RbNaS [P4/nmm] was studied in LDA, where its cell volume per atom equals 25.7 Å^3/atom. In experiments on it, the volume is 27.78 Å³/atom (diffraction).